Computed values

w-indium nitride
functional: SCAN
volume: 16 Å³/atom
measured: volume = 15.39 Å³/atom (diffraction)

CuBS2 [I-42d], +1% biaxial strain in the (001) plane
functional: DFT (LDA)
volume: 14 Å³/atom